Benchmark for Mg7(PO4)2(OH)8 (P21/c)

### Volume
| source | value | notes |
|---|---|---|
| lab | 8.90 Å³/atom | diffraction |
| r2SCAN | 8.83 Å³/atom | calculated |